Calculations on CaFe4Sb12 (Im-3) with AM05 yield a longitudinal sound speed cl of 4.60 km/s, a vT of 2.59 km/s and a ΘD of 304 K.

Calculations on K4Si23 (Pm-3n) with AM05 yield a longitudinal sound speed cl of 7.73 km/s, a vT of 4.61 km/s and a ΘD of 559 K. When it is measured, the Debye temperature is 577 K (type-I clathrate).

Calculations on hexagonal close-packed zinc with RPBE yield a longitudinal sound speed cl of 3.84 km/s, a vT of 2.23 km/s and a ΘD of 281 K. In experiments on Zn (P63/mmc), the longitudinal speed of sound is 4187 m/s, or 4.187 km/s (293 K), the transverse speed of sound is 2.44 km/s (polycrystal, 295 K) and the Debye temperature is 234 K (moderate-temperature value).

Calculations on B1 rubidium fluoride with revPBE yield a longitudinal sound speed cl of 3.17 km/s, a vT of 1.82 km/s and a ΘD of 204 K. When it is measured, the longitudinal speed of sound is 3.42 km/s (rock salt, polycrystal), the transverse speed of sound is 1.828 km/s (rock salt, 295 K, Hill average of single-crystal constants, ultrasonic pulse) and the Debye temperature is 221 K (rocksalt, calorimetric, low-temperature limit).

With SCAN, we obtain for fcc palladium a longitudinal sound speed cl of 4.79 km/s, a vT of 2.26 km/s and a ΘD of 306 K. Experiment gives it a longitudinal speed of sound of 4.57 km/s (ultrasonic), a transverse speed of sound of 1900 m/s (fcc) and a Debye temperature of 283 K (calorimetric, low-temperature specific heat).

With RPBE, we obtain for Pb (Fm-3m) a longitudinal sound speed cl of 2.17 km/s, a vT of 0.997 km/s and a ΘD of 103 K. In the lab, Pb (Fm-3m) shows a longitudinal speed of sound of 2.2 km/s (isotropic), a transverse speed of sound of 0.69 km/s (298 K) and a Debye temperature of 102 K (fcc).

Calculations on tungsten (W) (Im-3m) with r2SCAN yield a longitudinal sound speed cl of 5.31 km/s and a ΘD of 385 K. In experiments on it, the longitudinal speed of sound is 5.41 km/s (bulk (plate) velocity, drawn) and the Debye temperature is 315 K (bcc, calorimetric).

Calculations on α-titanium silicon carbide with revPBE yield a longitudinal sound speed cl of 9.00 km/s, a vT of 5.53 km/s and a ΘD of 788 K. Measurements on it find a longitudinal speed of sound of 9.14 km/s (polycrystal), a transverse speed of sound of 5.61 km/s (polycrystal) and a Debye temperature of 620 K (calorimetric, T^3 term of the heat capacity).

With SCAN, we obtain for alpha-lanthanum sulfide a longitudinal sound speed cl of 4.98 km/s, a vT of 2.72 km/s and a ΘD of 307 K. Experimentally, it has a Debye temperature of 317 K (α).

With LDA, we obtain for YCo3B2 (P6/mmm) a longitudinal sound speed cl of 7.43 km/s, a vT of 4.24 km/s and a ΘD of 645 K. Experiment gives it a Debye temperature of 573 K (calorimetric, specific heat).

Calculations on diamond-cubic Ge (Fd-3m) with rev-vdW-DF2 yield a longitudinal sound speed cl of 4.89 km/s, a vT of 3.00 km/s and a ΘD of 342 K. In the lab, it shows a longitudinal speed of sound of 5.5 km/s (single crystal), a transverse speed of sound of 3.2 km/s (cubic) and a Debye temperature of 374 K (pure).

Calculations on Ba2Cu3O4Cl2 (I4/mmm) with optB88-vdW yield a longitudinal sound speed cl of 4.23 km/s, a vT of 2.20 km/s and a ΘD of 254 K.

Calculations on erbium aluminum garnet (Er3Al5O12) (Ia-3d) with PBE yield a longitudinal sound speed cl of 7.05 km/s, a vT of 4.09 km/s and a ΘD of 608 K. Experiment gives Er3Al5O12 (Ia-3d) a Debye temperature of 630 K.

Calculations on europium (Eu) (Im-3m) with revPBE yield a longitudinal sound speed cl of 2.03 km/s, a vT of 1.16 km/s and a ΘD of 98.0 K. In experiments on Eu (phase not stated), the Debye temperature is 118 K (low-temperature limit (0 K)).

With r2SCAN, we obtain for chromium aluminum carbide MAX phase a longitudinal sound speed cl of 8.11 km/s and a ΘD of 737 K. As measured, Cr2AlC (P63/mmc) has a longitudinal speed of sound of 8000 m/s (approximate, from two later studies) and a Debye temperature of 673 K (211 MAX phase, calorimetric).

Calculations on alpha-scandium with vdW-DF3-opt2 yield a longitudinal sound speed cl of 5.71 km/s, a vT of 3.28 km/s and a ΘD of 377 K. In experiments on it, the longitudinal speed of sound is 5.57 km/s (polycrystal, transducer transit time), the transverse speed of sound is 3.07 km/s and the Debye temperature is 360 K (hcp).

Calculations on C-type yttrium oxide with LDA yield a longitudinal sound speed cl of 6.89 km/s, a vT of 3.58 km/s and a ΘD of 490 K. When Y2O3 (Ia-3) is measured, the longitudinal speed of sound is 6.88 km/s (at room temperature, by a pulse-echo method, on a polycrystal), the transverse speed of sound is 3.609 km/s (cubic, polycrystal, 298 K, resonance) and the Debye temperature is 465 K (cubic, single crystal).

With AM05, we obtain for LuCo3B2 (P6/mmm) a longitudinal sound speed cl of 6.52 km/s, a vT of 3.78 km/s and a ΘD of 573 K. Experimentally, LuCo3B2 (P6/mmm) has a Debye temperature of 476 K (calorimetric, specific heat).

Calculations on LaIn3 (Pm-3m) with MS2 yield a longitudinal sound speed cl of 3.60 km/s, a vT of 2.02 km/s and a ΘD of 225 K. Measurements on LaIn3 (Pm-3m) find a Debye temperature of 170 K (AuCu3 type, calorimetric, fit to heat capacity over 7-300 K).

With optB86b-vdW, we obtain for AlB2-type chromium diboride (P6/mmm) a longitudinal sound speed cl of 9.84 km/s, a vT of 5.99 km/s and a ΘD of 994 K. Experiment gives it a Debye temperature of 545 K (calorimetric, low-temperature specific heat).

Calculations on alpha-niobium dioxide (I41/a) with r2SCAN yield a longitudinal sound speed cl of 7.81 km/s, a vT of 3.94 km/s and a ΘD of 575 K. In experiments on it, the longitudinal speed of sound is 7.877 km/s (tetragonal, 298 K, Hill average from single-crystal constants, ultrasonic pulse), the transverse speed of sound is 4.069 km/s (tetragonal, 298 K, Hill average from single-crystal constants, ultrasonic pulse) and the Debye temperature is 596 K (low-temperature phase (distorted rutile), from elastic constants).

With r2SCAN+U+rVV10, we obtain for Cu3Mg(OH)6Cl2 (P-3m1) a longitudinal sound speed cl of 5.17 km/s, a vT of 2.95 km/s and a ΘD of 438 K.

With PBE+U, we obtain for Yb2Ni12P7 (P-6) a longitudinal sound speed cl of 5.28 km/s, a vT of 2.70 km/s and a ΘD of 384 K.

Calculations on hcp ruthenium (P63/mmc) with BEEF-vdW yield a longitudinal sound speed cl of 6.73 km/s, a vT of 3.95 km/s and a ΘD of 542 K. In experiments on it, the longitudinal speed of sound is 6728 m/s (polycrystal, 293 K), the transverse speed of sound is 3740 m/s (hcp) and the Debye temperature is 580 K (A3).

With r2SCAN+rVV10, we obtain for lanthanum nickel carbide (LaNiC2) (Amm2) a longitudinal sound speed cl of 6.22 km/s, a vT of 3.56 km/s and a ΘD of 489 K. Experiment gives it a Debye temperature of 450 K (orthorhombic Amm2, ceramic, calorimetric, specific heat).

With LAK, we obtain for LuNiC2 (Amm2) a longitudinal sound speed cl of 5.83 km/s, a vT of 3.38 km/s and a ΘD of 487 K. As measured, LuNiC2 (monoclinic CDW superstructure, Cm) has a Debye temperature of 500 K (single crystal, calorimetric, low temperature specific heat).

With LDA, we obtain for body-centered cubic vanadium a longitudinal sound speed cl of 6.06 km/s, a vT of 2.03 km/s and a ΘD of 268 K. In the lab, it shows a longitudinal speed of sound of 6 km/s (bcc), a transverse speed of sound of 2.78 km/s (polycrystal, 295 K, ultrasonic interferometry) and a Debye temperature of 380 K (low-temperature value).

With vdW-DF-cx, we obtain for layered perovskite Sr2RuO4 (I4/mmm) a longitudinal sound speed cl of 6.32 km/s, a vT of 3.36 km/s and a ΘD of 468 K. In the lab, it shows a Debye temperature of 465 K (300 K, from elastic constants by resonant ultrasound spectroscopy).

With vdW-DF3-opt2, we obtain for chalcopyrite CdSnAs2 (I-42d) a longitudinal sound speed cl of 3.83 km/s, a vT of 2.03 km/s and a ΘD of 218 K. Experiment gives CdSnAs2 (I-42d) a transverse speed of sound of 2.06 km/s and a Debye temperature of 234.4 K (T -> 0 K).

Calculations on rhombohedral samarium with PBE+D3 yield a longitudinal sound speed cl of 3.04 km/s, a vT of 1.78 km/s and a ΘD of 184 K. As measured, Sm (R-3m) has a longitudinal speed of sound of 2.89 km/s, a transverse speed of sound of 1.64 km/s and a Debye temperature of 166 K (rhombohedral).

Calculations on AlB2-type manganese diboride with BEEF-vdW yield a longitudinal sound speed cl of 9.06 km/s, a vT of 5.53 km/s and a ΘD of 909 K. In experiments on it, the Debye temperature is 630 K (calorimetric, low-temperature heat capacity).

Calculations on scheelite-type SrMoO4 (I41/a) with PBE+D3 yield a longitudinal sound speed cl of 4.95 km/s, a vT of 2.69 km/s and a ΘD of 362 K. In the lab, it shows a longitudinal speed of sound of 5.106 km/s (298 K, Hill average from single-crystal elastic constants, ultrasonic pulse), a transverse speed of sound of 2.712 km/s (Hill average from single-crystal elastic constants, ultrasonic pulse) and a Debye temperature of 373 K (calorimetric, relaxation calorimetry).